Computed values

With PBEsol, we obtain for rubidium fluosilicate (Rb2SiF6) in #225 (remark: without LO-TO splitting) a highest zone-center phonon of 717 cm⁻¹. When it is measured, the highest zone-centre phonon is 732 cm⁻¹ (powder, infrared absorption in Nujol mull).